Calculated properties

TiFeGa (space group I4mm, tetragonal)
functional: LDA
density of states within about 0.2 eV of the Fermi level: 0.543 states/eV per atom
mean Fermi velocity: 1.888 10⁵ m/s
spin polarisation near the Fermi level: 24.95 %
largest spin moment on one atom: 1.238 μB

Cr3SnO8 (space group P2, monoclinic)
functional: r²SCAN
mean distance from the Cr site to its 6 nearest neighbours: 1.924 Å

Ir3Cu5 (space group P4mm, tetragonal)
functional: BLYP
remark: doubtful: it includes the strain energy of another functional's geometry
energy of formation: 0.17 eV per atom

Y4GeBiSe2 (space group Imma, orthorhombic), biaxially strained by -2% in the (001) plane
functional: r²SCAN
longest distance from Y to its first shell of neighbours: 3.123 Å
strain normal to the (001) plane: 0.685 %

PbTiTeO6 (space group P-6c2)
functional: GGA-PBEsol
elastic Debye temperature: 336.5 K

YRu (space group Pm-3m, cubic), -2.25% [111] uniaxial strain, lateral dimensions fixed
functional: SevenNet-l3i5 (machine-learned potential)
energy relative to the unstrained cell: 4.307 meV/atom
uniaxial stress, positive in tension: -3.133 GPa

AgAlS2 (space group Pna21)
functional: HSE
volume: 21.5 Å³ per atom
measured: AgAlS2 (P3m1): volume 18.14 Å³/atom (diffraction)

YOBr (space group P4/nmm), on the lattice of SbOBr
functional: LDA
hole mass (harmonic mean over directions): 0.781 m_e

Fe5Ga (space group Cmmm)
functional: MACE-MPA-0 (machine-learned potential)
bulk modulus: 174 GPa

Ti3Ni2Cu (space group P-3m1, trigonal)
functional: EAM (force field)
bulk modulus: 125 GPa

NiNb2O6 (space group Cmmm, orthorhombic)
functional: N12
remark: not the ground state; doubtful: it includes the strain energy of another functional's geometry
energy of formation: -2.14 eV per atom

Co6SnTeSe (space group I4mm, tetragonal), ferromagnetically ordered
functional: GGA-PBEsol
density of states within about 0.4 eV of the Fermi level: 1.292 states/eV per atom
spin polarisation near the Fermi level: -29.34 %